{"compound": "AlBa3P3", "space_group": "#64", "method": "r2SCAN+rVV10", "cell volume per atom [Å³/atom]": 30, "lab value": "volume 30.23 Å³/atom (200 K, diffraction)"}
{"compound": "Si with 30% Ge, doped with 10^18.7 cm⁻³ Zn, grown at 700 °C", "method": "Our DFT code (r2SCAN)", "log10 of the free hole concentration p in cm⁻³": 18.49, "log₁₀(compensating charge density/cm⁻³)": 13.48, "chemical-potential supersaturation [eV]": 0.595}
{"compound": "germanium–silicon with 50% silicon content, grown at 750 °C and doped with gallium to 10^17.9 atoms/cm³", "method": "VASP (PBEsol with hybrid band edges)", "log10 of the free hole concentration p in cm⁻³": 17.80, "chemical-potential supersaturation [eV]": -0.739}
{"compound": "Rb2PdS2", "space_group": "Immm", "method": "r2SCAN+rVV10", "density ρ [g/cc]": 4.39, "formation energy ΔEcp relative to the most competing phases [meV/atom]": -70, "cohesion energy [eV atom⁻¹]": 3.52}
{"compound": "Li4O12Ti5", "space_group": "#15", "method": "r2SCAN", "total magnetic moment per atom [Bohr magnetons per atom]": 0.0}
{"compound": "tellurium–indium defect in 7-micron-thick silicon with a doping level of 3e15/cm³", "method": "VASP (PBE, one k-point)", "first defect level above the valence band maximum [eV]": 0.802, "energy of the last level below the conduction-band edge [eV]": 0.352, "log10 of the dark current density [A/cm²]": -19.4}
{"compound": "PdReZr2", "space_group": "#225", "system": "(111) surface", "method": "r2SCAN+rVV10", "workfunction [eV]": 3.6}
{"compound": "CsPd2Sb2", "space_group": "I4/mmm", "system": "(001) surface", "method": "r2SCAN+rVV10", "workfunction [eV]": 1.4}
{"compound": "FeGa2", "space_group": "#70", "method": "r2SCAN", "maximum atomic magnetic moment μ_max [μB]": 2.18, "net magnetization [T]": 0.00, "energy gain of the FM state over the most stable alternative spin configuration [meV per magnetic atom]": -213.3}
{"compound": "Sr3CaZrO6", "space_group": "R-3c", "method": "r2SCAN", "computed Eg^dir [eV]": 4.32}
{"compound": "rutile-type ZrO2", "space_group": "P42/mnm", "method": "r2SCAN+rVV10", "cell volume per atom [Å³/atom]": 13, "lab value": "ZrO2 (P21/c): volume 11.74 Å³/atom (diffraction)"}
{"compound": "CdO", "space_group": "Fm-3m", "method": "r2SCAN", "density ρ [g/cc]": 8.18, "formation energy ΔEcp relative to the most competing phases [meV/atom]": -339, "cohesion energy [eV atom⁻¹]": 3.21, "lab value": "density 8.15 g/cm³ (293 K, crystalline), cohesive energy 148 kcal/mol"}